[rev-vdW-DF2] Tl4InNbS6 (Cm): a = 21.60 Å, b = 4.005 Å, unit-cell edge length c = 7.374 Å, lattice parameter β (conventional cell) = 101.0 degrees
[PBEsol] Sr2ZrSnO6 (P4/m): a = 5.710 Å, unit-cell edge length c = 4.157 Å, ρ = 5.896 g/cm^3, mean nearest-neighbour distance = 2.173 Å, average distance between Zr and its 6 nearest neighbours = 2.075 Å
[PBEsol] cadmium telluride (CdTe), Bi(Te), 1 in 16: a = 6.496 Å, average nearest-neighbor distance at the 4-coordinate dopant site = 2.812 Å, atomic volume change ΔΩ/Ω0 = 0.346 %
[LDA] MgZn3SSe3 (Pm, #6), Ga(Zn) (site 5 of 6), 1 in 12: a = 7.953 Å, b = 3.966 Å, unit-cell edge length c = 11.19 Å, average nearest-neighbor distance at the 4-coordinate dopant site = 2.524 Å, atomic volume change ΔΩ/Ω0 = 1.394 %
[r2SCAN] PbMgSe2 (R-3m, #166): a = 4.097 Å, unit-cell edge length c = 20.56 Å, ρ = 6.494 g/cm^3, mean nearest-neighbour distance = 2.857 Å, smallest interatomic separation = 2.786 Å
[PBEsol] Hg2SSe (Pmn2_1, #31): a = 4.246 Å, b = 7.382 Å, unit-cell edge length c = 6.948 Å, ρ = 7.811 g/cm^3, mean nearest-neighbour distance = 2.572 Å, average distance between Se and its 4 nearest neighbours = 2.654 Å
[PBEsol] titanium monoboride (TiB) (Pnma, #62): a = 6.061 Å, b = 3.034 Å, unit-cell edge length c = 4.529 Å, ρ = 4.680 g/cm^3, mean nearest-neighbour distance = 2.070 Å, smallest interatomic separation = 1.804 Å [experimental value: a = 6.14, b = 3.06, c = 4.57 Å (polycrystal, Debye-Scherrer X-ray powder diffraction, on the paper's own axes), density = 4.5 g/cm³]
[PBE] Ni5Ag2 (C2/m, #12): a = 10.67 Å, b = 2.676 Å, unit-cell edge length c = 6.594 Å, ρ = 9.381 g/cm^3, mean nearest-neighbour distance = 2.494 Å, lattice parameter β (conventional cell) = 106.8 degrees
[PBE] zinc oxide (ZnO): a = 3.280 Å, unit-cell edge length c = 5.294 Å [experimental value: a = 3.25, c = 5.207 Å (wurtzite, synchrotron powder XRD)]
[PBEsol] SnSiO4 (P2_1, #4), N(O) (site 1 of 4), 1 in 16: a = 5.414 Å, b = 4.225 Å, unit-cell edge length c = 7.801 Å, ⟨dNN⟩ at the dopant site = 1.735 Å, atomic volume change ΔΩ/Ω0 = 1.253 %
[PBE] hcp Zn (P63/mmc): a = 2.627 Å, unit-cell edge length c = 5.089 Å, ρ = 7.141 g/cm^3, mean nearest-neighbour distance = 2.627 Å, smallest interatomic separation = 2.627 Å [experimental value: a = 2.665, c = 4.947 Å (hcp, 298 K), density = 7133 kg/m³ (hcp, 298 K)]
[PBE] Mg4CdS5 (R3m, #160), I(S) (site 1 of 5), 6.67% I: a = 4.110 Å, unit-cell edge length c = 50.88 Å, average nearest-neighbor distance at the 4-coordinate dopant site = 2.990 Å, atomic volume change ΔΩ/Ω0 = 4.758 %
[PBEsol] Ge7Si (R3, #146), Sb(Ge) (site 2 of 3), 7.14% Sb: a = 9.872 Å, unit-cell edge length c = 6.033 Å, average nearest-neighbor distance at the 4-coordinate dopant site = 2.665 Å, atomic volume change ΔΩ/Ω0 = 3.231 %
[r2SCAN] GeSi3O8 (C2, #5), Al(Si) (site 1 of 2), 1 in 6: a = 7.180 Å, b = 7.173 Å, unit-cell edge length c = 6.947 Å, average nearest-neighbor distance at the 4-coordinate dopant site = 1.732 Å, atomic volume change ΔΩ/Ω0 = 3.796 %
[PBEsol] Al2SbAs (P-4m2, #115), Si(Al), 1 in 16: a = 4.197 Å, unit-cell edge length c = 5.901 Å, average nearest-neighbor distance at the 4-coordinate dopant site = 2.538 Å, atomic volume change ΔΩ/Ω0 = -0.095 %
[PBEsol] WMo (Cmmm, #65): a = 3.138 Å, b = 4.444 Å, unit-cell edge length c = 4.444 Å
[PBEsol] Hf3Ni2Si3 (Cmcm, #63), Ge(Si) (next to 2 Ni), 16.7% Ge: a = 3.812 Å, b = 9.812 Å, unit-cell edge length c = 12.81 Å, average nearest-neighbor distance at the 2-coordinate dopant site = 2.445 Å, atomic volume change ΔΩ/Ω0 = 0.735 %
[r2SCAN] PbSi5 (P3m1, #156), Ga(Pb), 1 in 4: a = 3.949 Å, unit-cell edge length c = 9.867 Å, average nearest-neighbor distance at the 4-coordinate dopant site = 2.377 Å, atomic volume change ΔΩ/Ω0 = -2.896 %
[PBEsol] Ba2SrPt3Sb3 (R32, #155), Cd(Sb), 1 in 12: a = 7.870 Å, unit-cell edge length c = 14.05 Å, average nearest-neighbor distance at the 3-coordinate dopant site = 2.705 Å, atomic volume change ΔΩ/Ω0 = -0.365 %
[r2SCAN+rVV10] Mo3ReS7Te (P3m1): a = 3.185 Å, unit-cell edge length c = 25.49 Å
[PBE] LaSb2As3 (Amm2, #38), under +1.5% of biaxial strain in the (10-10) plane (on the ordered crystal's own axes): a = 10.87 Å, b = 4.231 Å, unit-cell edge length c = 7.109 Å
[PBEsol] Ti2InN3 (P-3m1), O substituting for N (next to 3 In and 3 Ti), 1 in 12: a = 3.074 Å, unit-cell edge length c = 7.654 Å, average nearest-neighbor distance at the 6-coordinate dopant site = 2.287 Å, atomic volume change ΔΩ/Ω0 = 0.297 %
[PBE] rock-salt LiBr (Fm-3m), Mn substituting for Li, 12.5% Mn: a = 5.534 Å, average nearest-neighbor distance at the 6-coordinate dopant site = 2.774 Å, atomic volume change ΔΩ/Ω0 = 1.168 %
[LDA] Na2ClBr (R-3m, #166): a = 3.978 Å, unit-cell edge length c = 19.50 Å, ρ = 3.008 g/cm^3, mean nearest-neighbour distance = 2.789 Å, smallest interatomic separation = 2.763 Å